DFT-PBE run on ilmenite sodium antimonate, (0001) in-plane biaxial strain of +2.4%, no out-of-plane cell relaxation finished: energy relative to the unstrained structure = 12.58 meV/atom, mean in-plane stress (negative in compression) = 6.208 GPa
DFT-r2SCAN run on TiSe2, sheet, +1.5% biaxial strain in its plane (remark: without LO-TO splitting) finished: highest-frequency Γ mode without LO–TO splitting = 301 cm⁻¹
DFT (LDA) run on ordered ZnS0.25Se0.375Te0.375 (space group Pm, #6) (remark: doubtful: it includes the strain energy of another functional's geometry) finished: E_f = -0.53 eV/atom
SevenNet-l3i5 (machine-learned potential) run on Ti3InO6 (space group R3) finished: bulk modulus B = 117 GPa
DFT-PBE run on Heusler CuRh2Sn (space group Fm-3m) finished: volume = 15.0 Å^3/atom; vs expt.: volume = 14.51 Å³/atom (diffraction)
DFT-r2SCAN run on Ta2Nb2CN3 (space group Cm, #8), ε_[100] = +1.5%, uniaxial finished: electronic DOS in a window of about ±0.2 eV centered on the Fermi energy = 0.300 states/eV per atom, energy relative to the unstrained structure = 2.261 meV/atom, σ (uniaxial, tension positive) = 4.282 GPa
DFT-r2SCAN run on ordered Sr0.5Ca0.5Hf0.5Zr0.5O3 (space group F-43m, #216) finished: volume = 13.9 Å^3/atom
r2SCAN+rVV10 run on MnFePd3Ni3 (space group P4mm), -1% biaxial strain in the (001) plane finished: magnetization M = 1.26 Bohr magnetons per atom
DFT-r2SCAN run on LiBrF (space group I4/mmm) (remark: doubtful: it includes the strain energy of another functional's geometry) finished: E_f = -1.84 eV/atom
SevenNet-0 (machine-learned potential) run on ordered Ta0.25Nb0.75WMo (space group Cm, #8), ε_[100] = +1.5%, uniaxial finished: volume = 16.8 Å^3/atom
PET-MAD-S 1.6 (machine-learned potential) run on ordered Ta0.5Nb0.5C (space group P-3m1, #164) finished: E_f = -0.71 eV/atom
DFT-PBEsol run on GeSi3O8 (space group P3), +1.6% uniaxial strain along [0001] finished: hole eff. mass (directional harmonic avg.) = 1.919 m_0, energy relative to the unstrained structure = 2.491 meV/atom, σ (uniaxial, tension positive) = 3.152 GPa